DFT results

- Fe3Pd (P-6m2): EAM (force field) volume 12.7 A^3/atom [measured: Fe3Pd (Pm-3m): volume = 13.91 Å³/atom (diffraction)]
- ZnNaSb (P4/nmm): PBEsol volume 23.8 A^3/atom [measured: volume = 24.61 Å³/atom (diffraction)]